Calculated properties

InNiF6 in R-3, +3% uniaxial strain along [0001] by DFT-PBEsol => density of electronic states g(E) within roughly 0.2 eV on either side of the Fermi level 0.473 states/eV per atom, electron spin polarization in an energy window around E_F 99.98 %, highest spin moment of any atom 0.796 Bohr magnetons
cubic strontium fluoride by DFT-PBEsol => volume per atom 16.0 Å^3/atom [experimental value: volume = 16.26 Å³/atom (diffraction)]